Calculated properties

* K4STe (space group R-3m): DFT-PBEsol (remark: without LO-TO splitting) highest phonon wavenumber at q = 0 (without LO–TO splitting) 175 cm⁻¹
* Ti2PdFeZn2In2 (space group P-4m2): PET-OMat-S (machine-learned potential) modulus of rigidity (Hill average) 30.13 GPa, VRH Young's modulus 83.06 GPa, elastic stiffness c11 180.1 GPa, elastic stiffness c12 54.11 GPa, elastic stiffness c13 107.8 GPa, elastic stiffness c33 126.8 GPa
* CdHgS2 (space group R3m): DFT-r2SCAN lowest zone-center optical phonon frequency (negative if imaginary) 20.44 cm⁻¹
* Bi2PS (space group R-3m, no. 166), on the lattice of Bi2AsS: DFT-HSE06 density of states within about 0.2 eV of the Fermi energy 0.404 states/eV per atom, average band velocity magnitude at EF 8.929 10⁵ m/s
* CuSnBi (space group P63mc), at 1 GPa: DFT-PBEsol average volume per atom 23.5 Å^3/atom
* ordered Sc0.75Al0.25N (space group Amm2, no. 38): PET-OMat-S+D3(BJ) (machine-learned potential) highest zone-center phonon frequency of the computed cell 703.6 cm⁻¹
* Sr3Sc2O6 (space group I4/mmm, no. 139), +1.2% biaxial strain in the (001) plane: DFT-r2SCAN unit cell dimension a 4.105 Å, c 19.91 Å, D_calc 4.442 g/cm^3, nearest-neighbor distance averaged over all atoms 2.140 Å, shortest center-to-vertex distance in the Sr coordination polyhedron 2.404 Å, longest Sr bond length in the first coordination shell 2.637 Å
* AlNbO4 (space group F-43m, no. 216): DFT-HSE06 calculated band gap 6.62 eV
* LiMgAgTe2 (space group I-4m2, no. 119): r2SCAN0 calculated lowest direct bandgap 2.698 eV
* orthorhombic WP2, -2% biaxial strain in the (100) plane: MACE-MPA-0 (machine-learned potential) average volume per atom 14.2 Å^3/atom; vs observed: unstrained WP2 (Cmc21): volume = 14.64 Å³/atom (diffraction)
* CuNb2Sb3 (space group P-4m2, no. 115), -0.75% uniaxial strain along [001]: TM density of states within about 0.2 eV of the Fermi energy 0.570 states/eV per atom, ΔE vs. the undeformed cell 0.518 meV/atom, σ_uniaxial (tensile > 0) -1.629 GPa
* ordered MgSe0.2Te0.8 (space group I-4m2, no. 119), -3% biaxial strain in the (001) plane: DFT-r2SCAN lowest zone-center optical phonon frequency (negative if imaginary) 38.47 cm⁻¹, direction-averaged optical dielectric constant 4.881, long-wavelength refractive index n∞ averaged over polarisation directions 2.209, double refraction (ne − no) 0.024
* ordered CdSnP0.5As1.5 (space group C2, no. 5): SOGGA formation energy per atom -0.05 eV/atom
* ordered NaIn0.5Ga0.5Se2 (space group I-4, no. 82): PET-MAD-S 1.6 (machine-learned potential) average volume per atom 28.4 Å^3/atom
* ordered NaCl0.5I0.5 (space group I-42d, no. 122): DFT-r2SCAN average volume per atom 36.1 Å^3/atom
* AlB2-type CaSi2, at 2.5 GPa: DFT-r2SCAN relative change in volume ΔV/V0 -3.504 %